{"formula": "Fe4As5O13", "sg": "P-1", "xc": "r²SCAN", "remark": "not the ground state", "volume per atom [Å^3/atom]": 13.5, "observed": "volume = 13.43 Å³/atom (diffraction)"}
{"formula": "Al5 Ir6 Zn1", "sg": "Cmmm", "xc": "GGA-PBEsol", "formation energy from the elements [eV/atom]": -0.86}
{"formula": "Ga3 Pt4 Y2 Zn1", "sg": "P-4m2", "xc": "SevenNet-0 (machine-learned potential)", "C44 [GPa]": 16.81, "Poisson's ratio (Voigt–Reuss–Hill average)": 0.449}
{"formula": "In5AlP4Sb2", "sg": "Pm", "xc": "r²SCAN", "average distance from the Al site to its 4 nearest neighbors [Å]": 2.558}
{"formula": "ordered In0.8Al0.2P0.6As0.4", "sg": "Imm2", "xc": "GGA-PBEsol", "effective mass of electrons [m_e]": 0.05}
{"formula": "Au6 La2 Tl1", "sg": "P-3m1", "xc": "r2SCAN+rVV10+SOC", "formation energy from the elements [eV/atom]": -0.61}
{"formula": "α-O", "case": "at a pressure of 1.5 GPa", "xc": "r2SCAN+D3(BJ)", "magnetic moment [μB/atom]": 1.00}
{"formula": "Mn2 Rh3 Sb1", "sg": "P-3m1", "case": "-3% (0001) biaxial strain", "xc": "r²SCAN", "magnetic moment [μB/atom]": 1.66}
{"formula": "ordered W0.5Mo0.5Pd2", "sg": "P4/mmm", "xc": "SCAN", "D(E) averaged from about 0.2 eV below to about 0.2 eV above EF [states/eV per atom]": 0.712}
{"formula": "Al3 Ni2 Ru1", "sg": "P-3m1", "case": "+0.75% (11-20) biaxial strain", "xc": "r²SCAN", "strain component in the direction normal to (11-20) [%]": -0.569}
{"formula": "Cd2SnPbAs2Sb2", "sg": "P1", "xc": "OFR2", "remark": "doubtful: it includes the strain energy of another functional's geometry", "formation energy from the elements [eV/atom]": -0.03}
{"formula": "C1 N1 Ti1 Zr1", "sg": "R3m", "xc": "MS-PBEl", "D(E) averaged from about 0.2 eV below to about 0.2 eV above EF [states/eV per atom]": 0.290, "average Fermi velocity [10⁵ m/s]": 6.866}
{"formula": "Ru1 Ta5", "sg": "C2/m", "case": "-1.5% (001) biaxial strain", "xc": "WC", "D(E) averaged from about 0.2 eV below to about 0.2 eV above EF [states/eV per atom]": 0.712}
{"formula": "Sb4 Sc5 Se1", "sg": "I4/m", "case": "uniaxial ε_[100] = +1.5%, ε⊥ = 0", "xc": "r²SCAN", "D(E) averaged from about 0.2 eV below to about 0.2 eV above EF [states/eV per atom]": 0.265, "strain energy per atom [meV per atom]": 2.400, "uniaxial tensile stress (negative in compression) [GPa]": 2.116}
{"formula": "Au3In", "sg": "Pmmn", "case": "+2.25% biaxial strain in the (001) plane, other dimensions held", "xc": "GGA-PBEsol", "D(E) averaged from about 0.2 eV below to about 0.2 eV above EF [states/eV per atom]": 0.328, "average in-plane stress (tensile positive) [GPa]": 5.970}
{"formula": "W3GaC2", "sg": "P63/mmc", "case": "at 16 GPa", "xc": "AM05", "D(E) averaged from about 0.4 eV below to about 0.4 eV above EF [states/eV per atom]": 0.574}